Task: estimate the r2SCAN result for CuGd2KS4 (Cmcm).
Answer: volume per atom 23.3 Å³/atom

Task: estimate the r2SCAN result for CdSi2As2 (P1).
Answer: volume per atom 23.1 Å³/atom

Task: estimate the r²SCAN+rVV10 result for Cs8Fe2O3Te4 (P-3m1).
Answer: volume per atom 37.6 Å³/atom

Task: estimate the r2SCAN result for L12 PtFe3.
Answer: volume per atom 13.1 Å³/atom
In the lab, it shows a volume of 14.49 Å³/atom (diffraction).

Q: What does r2SCAN give for RaSrTh2O6 (Pmc21)?
A: The volume per atom is 17.9 Å³/atom.

Q: What does r2SCAN give for Gd2CF2 (P-3m1)?
A: The volume per atom is 15.4 Å³/atom.

Task: estimate the r2SCAN result for NiK2P2 (Pnma).
Answer: volume per atom 24.4 Å³/atom
In the lab, NiK2P2 (Cmcm) shows a volume of 24.76 Å³/atom (diffraction).

Q: What does PBE give for CsTiBr3 (P63/mmc)?
A: The volume per atom is 33.9 Å³/atom.
Experiment gives CsTiBr3 (P63/mmc) a volume of 32.27 Å³/atom (diffraction).

Task: estimate the r2SCAN result for VTa3C4 (Pm-3m).
Answer: volume per atom 10.8 Å³/atom

Task: estimate the r²SCAN+U result for NiZnLiF6 (P4_2nm).
Answer: volume per atom 10.4 Å³/atom

Task: estimate the r²SCAN+rVV10 result for PtNiCl6 (R3).
Answer: volume per atom 22.1 Å³/atom

Task: estimate the r2SCAN result for K2TaO3(OH) (Cm).
Answer: volume per atom 13.3 Å³/atom

Task: estimate the r2SCAN result for Rh5Ga2Sn (Pbam).
Answer: volume per atom 14.6 Å³/atom

Task: estimate the r²SCAN+rVV10 result for GdRb3Cl6 (R-3c).
Answer: volume per atom 33.9 Å³/atom

Q: What does PBE give for AgCl5 (R3m)?
A: The volume per atom is 36.0 Å³/atom.

Q: What does PBE give for orthorhombic FeLaO3 (Pnma)?
A: The volume per atom is 12.4 Å³/atom.
Experimentally, FeLaO3 (Pnma) has a volume of 12.14 Å³/atom (275 K, diffraction).

Q: What does PBE give for FeCs2Br6 (Fm-3m)?
A: The volume per atom is 36.2 Å³/atom.

Task: estimate the r²SCAN+rVV10 result for HfAg2Cs2S4 (C222).
Answer: volume per atom 28.5 Å³/atom

Q: What does PBE0 give for Li2CO3 (Cmc2_1)?
A: The volume per atom is 9.5 Å³/atom.
When Li2CO3 (C2/c) is measured, the volume is 9.74 Å³/atom (diffraction).

Q: What does PBE0 give for BaBiF5 (R3m)?
A: The volume per atom is 14.9 Å³/atom.

Task: estimate the HSE06 result for ScAl2N3 (Cmc21).
Answer: volume per atom 11.5 Å³/atom

Task: estimate the r2SCAN result for CsCrCl2F (P3121).
Answer: volume per atom 23.1 Å³/atom

Q: What does r²SCAN+U give for FeNd2RaO5 (I4/mcm)?
A: The volume per atom is 15.3 Å³/atom.

Task: estimate the r²SCAN+U result for Mo3O8 (Cmmm).
Answer: volume per atom 13.4 Å³/atom